DFT results

SrTiNb2O8 [C2/m, no. 12], on the lattice of SrGeNb2O8
functional: HSE12s
calculated smallest valence-to-conduction band gap at the same k-point: 5.017 eV

8H-carborundum [P6_3mc, no. 186], +1% biaxial strain in the (0001) plane
functional: GFN1-xTB (tight binding)
calculated smallest valence-to-conduction band gap at the same k-point: 2.844 eV
observed: unstrained SiC (3C, F-43m): smallest direct gap 6.0 eV (298 K)

BaCaSn [P4/nmm, no. 129]
functional: HSE12
calculated smallest valence-to-conduction band gap at the same k-point: 0.867 eV

BeHg3S4 [I-42m, no. 121], +0.5% biaxial strain in the (001) plane
functional: GW (G₀W₀@r2SCAN)
calculated smallest valence-to-conduction band gap at the same k-point: 1.312 eV

AlN [R3m], at 2.5 GPa
functional: r2SCAN0
calculated smallest valence-to-conduction band gap at the same k-point: 6.866 eV
observed: AlN (F-43m): smallest direct gap 5.93 eV (film, spectroscopic ellipsometry)

Ge2ZrTiO8 [Cmm2, no. 35]
functional: r2SCAN meta-GGA
calculated smallest valence-to-conduction band gap at the same k-point: 2.274 eV

TlTaF6 [Fm-3m]
functional: DFT (PBEsol)
calculated smallest valence-to-conduction band gap at the same k-point: 4.922 eV

ordered Cd0.5Hg0.5S [I-42d, no. 122], +1% biaxial strain in the (100) plane
functional: RS-DDH
calculated smallest valence-to-conduction band gap at the same k-point: 1.095 eV